First-principles data

SrTa$_2$O$_6$ [#12] | r2SCAN+D3(BJ)-ATM | V/N: 14.6 Å³ per atom [measured: SrTa2O6 (Pnma): volume = 13.12 Å³/atom (diffraction)]
ScGe2BiSe5 [P3m1] | r2SCAN+rVV10 | E$_f$: -0.69 eV atom⁻¹
Al$_3$InS$_6$ [#146] | MACE-MPA-0 (machine-learned potential) | V/N: 18.7 Å³ per atom
InSb [#136] | r²SCAN | calculated density: 5.279 g/cc | average nearest-neighbor distance ⟨d$_{NN}$⟩: 2.824 Å | unit cell dimension a: 8.007 Å | lattice constant c: 4.644 Å | average nearest-neighbor distance at the 4-coordinate In site: 2.845 Å [measured: InSb (F-43m): density = 5.78 g/cm³ (300 K)]
ZrCoPtZn [#216] | MS-B86bl | V/N: 15.3 Å³ per atom
TiNbAl$_4$ [#216] | MACE-MPA-0 (machine-learned potential) | frequency of the lowest Γ-point optical mode (negative values denote imaginary frequencies): 105.8 1/cm
Pt$_3$SSe$_3$Te$_2$ [#156] | HSE06+D3(BJ) (remark: doubtful: it relaxed to a cell whose proportions differ from the given one's by over 8%) | E$_f$: -0.44 eV atom⁻¹
Sr$_3$PbO$_4$ [#221], on the lattice of Sr3CaO4 | HSE06 | computed band-gap energy: 2.03 eV